Within DFT (r2SCAN), Sr$_{4}$BaO$_{5}$ (I4/m) is found to have an E$_{f}$ of -2.95 eV/atom.
Within optPBE-vdW, AgCuZnSiSe4 (I-4) is found to have an E$_{f}$ of -0.36 eV/atom.
ZnAl$_{2}$GeO$_{6}$ (P-3m1) was studied in r2SCAN+D3(BJ), where its E$_{f}$ equals -2.40 eV/atom.
Ba$_{7}$Ga$_{3}$O$_{2}$ (Cmmm) was studied in SevenNet-l3i5 (machine-learned potential), where its E$_{f}$ equals -1.02 eV/atom.
Within hybrid DFT (HSE06), Ga$_{5}$AlN$_{2}$P$_{4}$ (P3m1) (remark: doubtful: it includes the strain energy of another functional's geometry) is found to have an E$_{f}$ of -0.33 eV/atom.
Within SevenNet-l3i5 (machine-learned potential), In$_{3}$AlN$_{2}$As$_{2}$ (Cm) is found to have an E$_{f}$ of -0.13 eV/atom.
Na4UO5 (I4/m) was studied in r2SCAN+D4, where its E$_{f}$ equals -2.55 eV/atom. Experimentally, it has a formation enthalpy of -2457 kJ/mol (298.15 K, assessed value quoted from a thermodynamic review).
Within DFT (PBEsol), Lu6O6SeS2 (P-31m) is found to have an E$_{f}$ of -3.19 eV/atom.